Calculated properties

## TlCl₃ (thallium(III) chloride) (space group No. 12)
r2SCAN+rVV10 results
average volume per atom: 27.7 Å³ per atom

## tantalum molybdenum boride (Ta₄Mo₇B₈) (space group No. 71), spin polarisation off
PBE results
average volume per atom: 11.7 Å³ per atom

## iron aluminum fluoride (FeAlF₅) (space group No. 71)
r2SCAN+U results
average volume per atom: 11.8 Å³ per atom
experiment: volume = 11.71 Å³/atom (diffraction)

## thallium calcium manganese sulfide (Tl₄Ca₃Mn₂S₇) (space group No. 156)
r²SCAN results
average volume per atom: 26.2 Å³ per atom